Ti₄CuGa₅ (No. 83)
functional: r2SCAN
average volume per atom: 15.1 Å³ per atom

Zr₃IrCu₂ (No. 65)
functional: r2SCAN
average volume per atom: 17.5 Å³ per atom

Rb₂Pb₂O₃ (No. 199)
functional: r2SCAN
average volume per atom: 24.1 Å³ per atom

Na3UGe2Te6 (C2/m)
functional: r²SCAN+rVV10
average volume per atom: 29.9 Å³ per atom

Cr₂Pt₉Au (No. 123)
functional: r2SCAN
average volume per atom: 15.2 Å³ per atom

Sc₃Zr₂Al (No. 65)
functional: r2SCAN
average volume per atom: 22.4 Å³ per atom

HoGa₃ (No. 166)
functional: r2SCAN
average volume per atom: 18.7 Å³ per atom
experiment: HoGa3 (Pm-3m): volume = 18.99 Å³/atom (diffraction)

Ra₂NpAmO₆ (No. 2)
functional: r²SCAN+U
average volume per atom: 17.6 Å³ per atom

OsSi₄As₄ (No. 1)
functional: r2SCAN
average volume per atom: 18.9 Å³ per atom

Ca₂AgIn₅ (No. 63)
functional: r2SCAN
average volume per atom: 26.6 Å³ per atom

Tl₄SiSe₄ (No. 15)
functional: r²SCAN+rVV10
average volume per atom: 28.9 Å³ per atom

MgHfCuAu (No. 216)
functional: r2SCAN
average volume per atom: 17.1 Å³ per atom